AuSn2Sb in R-3m / PET-OMAD-S (machine-learned potential) / elastic stiffness constant C44 42.08 GPa / Poisson's ratio (Hill) 0.356 / polycrystalline longitudinal elastic wave velocity v_l 3.195 km/s / v_t (polycrystal) 1.511 km/s / Θ_D (elastic) 173.1 K
ZnS in No. 186 / LDA / calculated E_g 1.87 eV [measured: ZnS (β, F-43m): band gap = 3.6 eV (0 K)]
Cu₂HgGeSe₂Te₂ in No. 42 / PET-OMAD-S (machine-learned potential) / bulk modulus B_0 56 GPa
Ti₃GaN₂ in No. 194 / SevenNet-l3i5 (machine-learned potential) / average volume per atom 11.9 Å³ per atom
Ca3Fe2CuO6 in C2/m / PBEsol / formation energy per atom -2.01 eV per atom
V₃Cu in No. 223 / PBEsol / average volume per atom 12.5 Å³ per atom
ZrVBi in I4/mmm / AM05 / net magnetization 0.17 μ_B/atom
MgTlBi in No. 216 / PET-OMat-S (machine-learned potential) / Voigt–Reuss–Hill shear modulus 9.71 GPa / E_Hill 26.14 GPa / elastic stiffness constant C11 55.34 GPa / elastic stiffness constant C12 14.77 GPa / elastic stiffness constant C44 5.64 GPa / Poisson's ratio (Hill) 0.346
NiRhAl₂ in No. 156, constrained to the NiCuAl₂ lattice / rSCAN / calculated E_g 0.00 eV
Zr4InAl in P-6m2 / PBEsol / electrical resistivity at 300 K 70.3 uOhm cm
KCaSb in No. 129 / mBJ / absorption edge at α = 10 μm⁻¹ 2.680 eV / 589 nm reflectivity 22.09 % / refractive index n (λ = 589 nm) 2.774 / extinction coefficient k at 589 nm 0.001 / refractive index n (λ = 193 nm) 1.059 / extinction coefficient k at 193 nm 1.285
Li3Lu2ScS6 in P-31m / PBEsol / average volume per atom 18.4 Å³ per atom
ZrMoSe₃Te in No. 156, pressurized to 2 GPa / r²SCAN+rVV10 / lowest zone-centre optic mode frequency (negative when imaginary) 24.93 cm-1
In₄Al₂PBi₅ in No. 156 / PBEsol / calculated E_g 0.00 eV
CaICl in No. 12 / LDA / bulk modulus B_0 19 GPa
half-Heusler ZrPtPb / LDA / electron band mass 0.81 m_e
PdAuAgIn in No. 119 / PBEsol / elastic stiffness constant C13 135.0 GPa / elastic stiffness constant C33 164.7 GPa / elastic stiffness constant C44 52.46 GPa / Poisson's ratio (Hill) 0.398 / polycrystalline longitudinal elastic wave velocity v_l 3.776 km/s / v_t (polycrystal) 1.553 km/s
GaAl₃BAs₅ in No. 160 / r2SCAN / lattice parameter a 3.901 Å / c-axis length 48.00 Å / density ρ 4.222 g/cc / ⟨d_NN⟩ 2.338 Å
LaPt₂Ge₂ in No. 139 / HSE06 / D(E) averaged from about 0.2 eV below to about 0.2 eV above E_F 0.463 states/eV per atom
MgIn2SeS3 in P1, +1.2% uniaxial strain along [100] / SevenNet-0 (machine-learned potential) / average volume per atom 27.2 Å³ per atom
TiAuZn₂ in No. 123 / HSE06 / lowest zone-centre optic mode frequency (negative when imaginary) 94.26 cm-1
Nb₄V₂CN₅ in No. 156 / PET-OMAD-S (machine-learned potential) / Voigt–Reuss–Hill shear modulus 165.9 GPa / E_Hill 421.1 GPa / elastic stiffness constant C11 533.1 GPa / elastic stiffness constant C12 194.0 GPa / elastic stiffness constant C13 173.9 GPa / elastic stiffness constant C33 585.4 GPa
Sr₄MnPdO₆ in No. 12 / r2SCAN / net magnetization 0.33 μ_B/atom
AlB2P3 in P3m1 / DD-RSH-CAM / calculated minimum direct band gap 2.332 eV
B₅N₂P₂As in No. 119 / PET-OMat-S (machine-learned potential) / Voigt–Reuss–Hill shear modulus 160.0 GPa / E_Hill 375.3 GPa / elastic stiffness constant C11 406.0 GPa / elastic stiffness constant C12 47.80 GPa / elastic stiffness constant C13 103.0 GPa / elastic stiffness constant C33 405.6 GPa
Ta3Sb in Pm-3n / PBEsol / formation energy per atom -0.15 eV per atom
BaAuH₃ in No. 160 / PBEsol (remark: without LO-TO splitting) / highest-frequency Γ mode without LO–TO splitting 1616 cm-1
BaSrSn in No. 216 / M05-2X / calculated minimum direct band gap 2.438 eV
WRhNi₄ in No. 216 / r²SCAN+rVV10 / formation energy per atom -0.05 eV per atom
RbSrH₂F in No. 123 / WC / Θ_D (elastic) 280.8 K
KLaSe2 in P-3m1 / r2SCAN / density ρ 4.224 g/cc / ⟨d_NN⟩ 3.130 Å / lattice parameter a 4.383 Å / c-axis length 7.938 Å / average of the 6 shortest interatomic distances from the K site 3.416 Å
LiF in No. 139 / vdW-DF3-opt2 / average volume per atom 10.5 Å³ per atom [measured: LiF (Fm-3m): volume = 8.17 Å³/atom (diffraction)]